Simulation summary

Compound; Space group; Case; Functional; Remark; Result; measured
trigonal PbBi₄Te₇; P3̄m1, No. 164; -; rev-vdW-DF2; -; "lattice parameter a 4.453 Å; c 24.21 Å; crystallographic density D_x 7.732 g/cm3; nearest-neighbor distance averaged over all atoms 3.142 Å"; a = 4.423, c = 23.876 Å (trigonal, XRD), density 7.94 g/cm³ (kochkarite, measured specific gravity, natural mineral)
YAg; Pm-3m; -; DFT (PBE); -; "elastic tensor component C44 34.34 GPa; Poisson's ratio ν_H in the Hill approximation 0.318; polycrystalline longitudinal sound velocity 3.914 km/s; transverse wave speed c_T in a polycrystalline solid 2.023 km/s; Θ_D (elastic) 233.2 K"; C44 37.2 GPa (300 K, experiment quoted from Morris et al. 2004)
monoclinic SnSiO₄; P2₁, No. 4; -; r2SCAN meta-GGA; doubtful: it includes the strain energy of another functional's geometry; ΔH_f -2.2 eV/atom; -
cubic Ru₂FeSi; Fm3̄m, No. 225; -; DFT (PBE); -; "average band velocity magnitude at E_F 3.276 10⁵ m/s; highest spin magnetic moment among all atomic sites 2.932 Bohr magnetons"; ordered moment 3.7 μB (Heusler, L21/B2, for Fe, 4.2 K)
trigonal In₃GaSe₃S; P3m1, No. 156; biaxial ε_∥ = -3%, (0001) plane; PET-MAD-S 1.6+D3(BJ) (machine-learned potential); without LO-TO splitting; highest Γ-point phonon frequency 308 cm-1; -
tetragonal NbRuAl₂; I4̄m2, No. 119; -; DFT (PBE); -; "density of states N(E) averaged over approximately E_F ± 0.2 eV 0.533 states/eV per atom; average band velocity magnitude at E_F 3.737 10⁵ m/s"; -
rhombohedral GaInO₃; R3̄, No. 148; -; DFT (PBEsol); -; minimum optical phonon frequency ω_min at the Γ point (imaginary modes negative) 131.1 cm-1; -
orthorhombic SnGeSi; Imm2, No. 44; biaxial ε_∥ = -0.8%, (100) plane; r2SCAN meta-GGA; -; "longest Sn bond length in the first coordination shell 2.748 Å; strain perpendicular to the (100) plane 0.430 %"; -
hexagonal CeGa₂; P6/mmm, No. 191; -; SevenNet-0 (machine-learned potential); -; mean atomic volume 22 Å³/atom; -
orthorhombic Y₃TaO₇; Cmcm, No. 63; -; HSE06@PBE; -; theoretical minimum direct band gap 5.484 eV; -
trigonal Na₃LiS₄; P3̄m1, No. 164; -; HSE06@PBE; -; theoretical minimum direct band gap 2.415 eV; -
tetragonal ScInN₂; P4/mmm, No. 123; -; DFT-LDA; -; bulk modulus B 202 GPa; -
rhombohedral Cu₃CoN; R3m, No. 160; -; PET-OMat-S (machine-learned potential); -; minimum optical phonon frequency ω_min at the Γ point (imaginary modes negative) 99.60 cm-1; -
monoclinic Ta₂PtNiSi₄; Pm, No. 6; -; DFT (PBEsol); -; "crystallographic density D_x 10.40 g/cm3; nearest-neighbor distance averaged over all atoms 2.378 Å; lattice parameter a 5.586 Å; lattice parameter b 3.554 Å; c 5.991 Å; conventional unit-cell parameter β 102.4 deg"; -
trigonal PbSiCO; P3m1, No. 156; -; LAK; doubtful; average band velocity magnitude at E_F 2.108 10⁵ m/s; -
tetragonal AlNbO₄; I4̄m2, No. 119; -; SevenNet-l3i5 (machine-learned potential); -; bulk modulus B 170 GPa; -
Hf2SeTe3; P3m1; -; PBE+D3(BJ); -; mean atomic volume 28 Å³/atom; -
La2Sb; I4/mmm; -; DFT (PBE); -; density of states N(E) averaged over approximately E_F ± 0.2 eV 1.369 states/eV per atom; -
HgFe2S4; Fd-3m; -; MACE-MPA-0 (machine-learned potential); -; minimum optical phonon frequency ω_min at the Γ point (imaginary modes negative) 57.64 cm-1; -
Sn2ZrGeS4Se4; C2; -; DFT (PBEsol); -; direction-averaged hole mass m_h (harmonic mean) 0.929 mₑ; -
Pb2AlSbO6; P4/mmm; -; AM05; doubtful; direction-averaged hole mass m_h (harmonic mean) 0.515 mₑ; -
Sb3As; R-3m; -1.5% biaxial strain in the (0001) plane; DFT-LDA; without LO-TO splitting; highest Γ-point phonon frequency 170 cm-1; -
AlB2-type ZrB₂; -; -; DFT (PBE); -; mean atomic volume 10 Å³/atom; volume 10.18 Å³/atom (diffraction)
hexagonal W₃MoSe₈; P6̄m2, No. 187; biaxial ε_∥ = -1%, (0001) plane; PBE+D3(BJ); -; "lattice parameter a 3.247 Å; c 25.65 Å; crystallographic density D_x 9.068 g/cm3; nearest-neighbor distance averaged over all atoms 2.528 Å; shortest center-to-vertex distance in the Mo coordination polyhedron 2.522 Å; longest Mo bond length in the first coordination shell 2.522 Å"; -
trigonal MgZnO₂; P3m1, No. 156; +3% (0001) biaxial strain, out-of-plane dimension fixed; SevenNet-l3i5 (machine-learned potential); -; "energy difference ΔE with respect to the unstrained lattice 18.86 meV per atom; direction-averaged in-plane stress σ_ip (positive for tension) 7.681 GPa"; -
SrCaFe2Bi4; P4mm; -; rSCAN; not the ground state; "spin polarization near the Fermi level -42.45 %; highest spin magnetic moment among all atomic sites 3.154 Bohr magnetons"; -
tetragonal AlInGa₆As₈; I4̄2m, No. 121; -1% uniaxial strain parallel to [100]; DFT-LDA; -; conduction-band effective mass 0.04 mₑ; -
cubic Pb₂ZrTiO₆; Fm3̄m, No. 225; -; DFT (PBEsol); doubtful: the cell is unstable against strain in DFT; "elastic tensor component C11 322.2 GPa; elastic tensor component C12 109.6 GPa; elastic tensor component C44 -32.63 GPa"; -
monoclinic TiVGeSi₃; C2, No. 5; -0.8% uniaxial strain parallel to [001]; DFT (PBE); -; "longest Ti bond length in the first coordination shell 2.822 Å; average strain perpendicular to the loading direction 0.174 %"; -
cubic Li₂LaIn; Fm3̄m, No. 225; -; DFT (PBEsol); -; ΔH_f -0.3 eV/atom; -
rhombohedral Ru₄Ge₃C; R3, No. 146; -; DFT (PBE); doubtful: the gap is so narrow that the bands may be crossed or inverted; theoretical minimum direct band gap 0.153 eV; -
rhombohedral GaBAs₂; R3m, No. 160; -; PET-OMAD-S (machine-learned potential); -; mean atomic volume 18 Å³/atom; -